DFT results

DFT (LDA) predicts that half-Heusler LiInGe has an average volume per atom of 20.0 Å³ per atom.
PET-OMAD-S (machine-learned potential) predicts that Rb3W [Fm-3m] has an average volume per atom of 39.7 Å³ per atom.
DFT-PBEsol predicts that hexagonal close-packed Re ((101̄0) in-plane biaxial strain of +3%) has an average volume per atom of 15.1 Å³ per atom. When unstrained Re (P63/mmc) is measured, the volume is 14.71 Å³/atom (diffraction).
PET-OMat-S (machine-learned potential) gives SnSi₃ [P4̄m2] ((001) in-plane biaxial strain of +0.75%) an average volume per atom of 24.0 Å³ per atom.
DFT-PBEsol gives SrCd₂Ga₂ [I4/mmm] an average volume per atom of 22.8 Å³ per atom.
DFT-PBEsol gives fcc Cu an average volume per atom of 11.3 Å³ per atom. In experiments on it, the volume is 11.49 Å³/atom (180 K, diffraction).
DFT (LDA) predicts that Na2Te [Fm-3m] (-3% uniaxial strain along [001]) has an average volume per atom of 30.0 Å³ per atom. When unstrained Na2Te (Fm-3m) is measured, the volume is 32.42 Å³/atom (diffraction).
PET-OMat-S+D3(BJ) (machine-learned potential) gives GeSSe [P3m1] (-1.5% [0001] uniaxial strain) an average volume per atom of 21.1 Å³ per atom.
PET-OMAD-S (machine-learned potential) gives gray tin (Sn) (pressure: 4 GPa) an average volume per atom of 32.1 Å³ per atom. Measurements on Sn (Fd-3m) at ambient pressure find a volume of 34.19 Å³/atom (diffraction).
AM05 predicts that Ti [Fm3̄m] has an average volume per atom of 16.8 Å³ per atom. Experiment gives Ti (P63/mmc) a volume of 17.64 Å³/atom (diffraction).
DFT-PBEsol predicts that hcp Sc [P63/mmc] has an average volume per atom of 23.7 Å³ per atom. When it is measured, the volume is 24.81 Å³/atom (diffraction).
GFN1-xTB (tight binding) predicts that W [Im3̄m] ((001) in-plane biaxial strain of -2%) has an average volume per atom of 16.8 Å³ per atom. When unstrained W (Im-3m) is measured, the volume is 15.85 Å³/atom (diffraction).
optB88-vdW predicts that CaF2 [Fm-3m] has an average volume per atom of 13.7 Å³ per atom. In the lab, it shows a volume of 13.59 Å³/atom (298 K, diffraction).
DFT-r2SCAN predicts that PdCuSn₂ [P3̄m1] has an average volume per atom of 19.3 Å³ per atom.
DFT-PBE predicts that cubic BAs [F-43m] (+2.25% biaxial strain in the (001) plane) has an average volume per atom of 14.5 Å³ per atom. Experiment gives unstrained BAs (F-43m) a volume of 13.63 Å³/atom (diffraction).
DFT (LDA) predicts that wurtzite GaN [P63mc] has an average volume per atom of 11.2 Å³ per atom. Measurements on it find a volume of 11.52 Å³/atom (diffraction).